- 2H-SiC in P63mc, started as wurtzite: PBE lowest optical-branch frequency at the BZ center (negative for an imaginary mode) 257.1 cm⁻¹, mean electronic dielectric constant ε_∞ 7.078, n_avg (long-wavelength limit, mean over directions) 2.660, optical birefringence (extraordinary minus ordinary) 0.069; vs experiment: electronic permittivity = 6.51 (2H, in the basal plane), refractive index = 2.6686 (2H, at 500 nm); SiC (hexagonal (synthetic moissanite), P63mc): size of the birefringence = 0.043 (single crystal, at 589 nm)
- MgSc2O4 in I4/mmm, on the lattice of MgY2O4: PBEsol theoretical electronic band gap 2.13 eV
- CaSrTi2O6 in P4/mmm, at 6 GPa: rigid-ion Morse (force field) volume per atom 11.4 Å^3/atom
- tetragonal Si3C in P-4m2, (001) plane strained biaxially by +2.4%: PBEsol lowest optical-branch frequency at the BZ center (negative for an imaginary mode) 181.4 cm⁻¹
- AgAuClBr in P3m1: PBEsol enthalpy of formation -0.13 eV/atom
- cubic ordered Cd0.25Zn0.75S in P-43m, lattice parameters set to CdZn3Se4 values: PBEsol B_0 36 GPa
- RuMn3S8 in R-3: PBEsol enthalpy of formation -0.64 eV/atom
- monoclinic MgSiO3 (magnesium metasilicate) in C2/m: LDA electron effective mass 0.44 m0
- orthorhombic Cu2CsBr3 in Cmcm: GLLB-SC theoretical electronic band gap 4.18 eV; vs experiment: optical gap = 3.89 eV (powder, photoluminescence excitation peak at room temperature)
- monoclinic Ti2BiKO6 in C2/m: PBE Ti-site bond length averaged over the 5 nearest neighbours 1.926 Å
- 2H beta-gallium monoselenide: PBE+D3(BJ) volume per atom 24.5 Å^3/atom; vs experiment: volume = 24.24 Å³/atom (diffraction)
- CdZn3O4 in Amm2: PBE enthalpy of formation -1.28 eV/atom
- orthorhombic AlAuTeSe in Pmm2: PBE+D3(BJ) enthalpy of formation -0.21 eV/atom
- trigonal Ga2NSb in P3m1: r2SCAN volume per atom 18.9 Å^3/atom
- monoclinic PtIrTi2Si4 in Pm: LDA DOS within ~0.2 eV of E_F 0.434 states/eV per atom
- trigonal ordered Hg0.5Zn0.5S0.875Se0.125 in P3m1, uniaxial strain ∥ [0001]: -4.5%, transverse dimensions constant: PBE mean nearest-neighbour distance 2.413 Å, shortest bond length from Zn to its first coordination sphere 2.306 Å, distance from Zn to its farthest first-shell neighbor 2.453 Å
- orthorhombic ordered Sn0.25Ge0.5Si0.25O2 in Cmm2, biaxially strained by +2% in the (001) plane, cell otherwise fixed: vdW-DF-cx electron effective mass 0.20 m0
- NaAuO in Cmme: MACE-MPA-0 (machine-learned potential) Voigt–Reuss–Hill shear modulus 5.35 GPa, VRH Young's modulus 15.24 GPa, Hill-averaged Poisson ratio 0.425, longitudinal sound velocity v_l (polycrystalline) 2.465 km s⁻¹, transverse sound velocity v_t of the polycrystalline aggregate 0.890 km s⁻¹, θ_D^el 112.1 K
- trigonal ordered W0.5Mo0.5N in P3m1, +0.5% axial strain in the [11-20] direction: PET-OMAD-S (machine-learned potential) volume per atom 11.5 Å^3/atom
- trigonal SnSi5 in P3m1, lattice parameters set to GeSi5 values: GFN1-xTB (tight binding) C44 25.38 GPa, Hill-averaged Poisson ratio 0.353, longitudinal sound velocity v_l (polycrystalline) 6.701 km s⁻¹, transverse sound velocity v_t of the polycrystalline aggregate 3.195 km s⁻¹, θ_D^el 379.9 K
- NbOBrI, 2D form, under an in-plane biaxial strain of +1.5%: PBE electron affinity χ 4.27 eV
- monoclinic NiPt4Mo2Si5 in Pm, uniaxial strain ∥ [001]: +2%, transverse dimensions constant: r2SCAN mean nearest-neighbour distance 2.431 Å, shortest bond length from Mo to its first coordination sphere 2.484 Å, distance from Mo to its farthest first-shell neighbor 3.090 Å
- HfZrTi2O8 in Pm, +2% biaxial strain in the (001) plane: PBE distance from O to its farthest first-shell neighbor 2.180 Å, strain perpendicular to the (001) plane -2.319 %
- monoclinic PdPtNi2 in C2/m: PBEsol DOS within ~0.2 eV of E_F 1.500 states/eV per atom, Fermi velocity averaged over the Fermi surface 2.577 10⁵ m/s, spin polarization P close to the Fermi level -67.97 %, maximum local spin moment 0.780 μB